Simulation summary

With r²SCAN, we obtain for 2H-tungsten sulfoselenide a cell volume per atom of 20.3 Å³/atom.
With r²SCAN, we obtain for the calcium titanium oxide CaTi2O5 [P-1] a cell volume per atom of 11.4 Å³/atom.
With r²SCAN, we obtain for Mn4O3 [I222] a cell volume per atom of 12.8 Å³/atom.
With GGA-PBE, we obtain for the rubidium indium telluride RbInTe2 [I4/mcm] a cell volume per atom of 38.6 Å³/atom.
In experiments on NiP2 (C2/c), the volume is 14.59 Å³/atom (diffraction). With r²SCAN, we obtain for pyrite-type nickel diphosphide a cell volume per atom of 13.4 Å³/atom.
With r2SCAN+rVV10, we obtain for Ni3Ga [Pm-3m] a cell volume per atom of 11.0 Å³/atom.
With r2SCAN+D4, we obtain for SiOCl2 [C2/m] a cell volume per atom of 24.9 Å³/atom.
Calculations on intermetallic Fe11Co3Ir2 [Pm-3m] with r²SCAN yield a cell volume per atom of 12.1 Å³/atom.
With r2SCAN+rVV10, we obtain for LaRhSb [Pnma] a cell volume per atom of 23.2 Å³/atom.
With r2SCAN+rVV10, we obtain for RhTeI [R3m] a cell volume per atom of 27.8 Å³/atom.
Calculations on the yttrium molybdenum carbide YMo4C4 [I4/m] (NM calculation) with r²SCAN yield a cell volume per atom of 12.6 Å³/atom.
Calculations on the strontium ruthenium arsenide SrRu6As4 [P-6m2] with GGA-PBE yield a cell volume per atom of 15.9 Å³/atom.
With r²SCAN, we obtain for intermetallic CsPd3TlPb4 [P6/mmm] a cell volume per atom of 30.4 Å³/atom.
With r2SCAN+rVV10, we obtain for K2Sn2Se5 [C2/c] a cell volume per atom of 29.6 Å³/atom.
Calculations on the cesium rubidium gold germanide Cs2RbAuGe4 [Pmn21] with r2SCAN+rVV10 yield a cell volume per atom of 34.4 Å³/atom.
Calculations on intermetallic Th2Os2In [P4/mbm] with r²SCAN yield a cell volume per atom of 23.3 Å³/atom.